Calculated properties

trigonal ScInAl2N4 (P3m1), -2.25% biaxial strain in the (11-20) plane by DFT-PBE => total (electronic + ionic) dielectric constant 11.0
rhombohedral ScIn2AlO6 (R3) by DFT-PBEsol => formation energy per atom -2.48 eV atom⁻¹
Hf2Si4C5 (R-3m) by rVV10 => theoretical density 6.677 g/cm3, average distance from each atom to its closest neighbor 2.002 Å, length of lattice vector a 3.140 Å, Hf-site bond length averaged over the 3 nearest neighbours 2.231 Å
orthorhombic TlVO3 (Pbcm) by PBE+U => largest atomic spin magnetic moment 0.000 Bohr magnetons
monoclinic MgZn3O4 (Cm), Cm order by PBE+D3(BJ) (remark: doubtful: it includes the strain energy of another functional's geometry) => energy per atom referenced to the Pm-ordered phase with 38% unlike pairs -0.544 meV/atom
BaCuNiF7 (C2) by PBE+U => largest atomic spin magnetic moment 1.810 Bohr magnetons
orthorhombic AlBP2 (Amm2) by rev-vdW-DF2 => theoretical density 2.163 g/cm3, average distance from each atom to its closest neighbor 1.964 Å, length of lattice vector a 3.523 Å, c-axis lattice parameter 6.334 Å, avg. 1NN shell distance (P site) 1.921 Å
Re2SeTe3 (P3m1) by DFT (LDA) (remark: doubtful: it includes the strain energy of another functional's geometry) => formation energy per atom 0.26 eV atom⁻¹
KGeI3 (Pm-3m) by DFT-r2SCAN => harmonic average of the effective mass of holes over crystal directions 0.038 mₑ
monoclinic Li6SbFe5O12 (C2) by PBE+U => largest atomic spin magnetic moment 4.300 Bohr magnetons
hexagonal SnFe3Ge2 (P-6m2), spins ferromagnetic by DFT-PBEsol => electronic density of states near the Fermi level (within about 0.4 eV) 0.811 states/eV per atom, spin polarization near the Fermi level -46.55 %, largest atomic spin magnetic moment 1.478 Bohr magnetons
β-quartz GeO2 by DFT-PBEsol => frequency of the lowest Γ-point optical mode (negative values denote imaginary frequencies) -109.0 cm^-1, ε_∞ (isotropic average) 2.813, zero-frequency electronic refractive index (directional average) 1.677, birefringence Δn (n_e − n_o) 0.012 [experiment: GeO2 (P42/mnm): electronic permittivity = 4.1 (in the basal plane); GeO2 (amorphous): refractive index = 1.607 (at 589 nm); GeO2 (hexagonal, P3121): size of the birefringence = 0.04]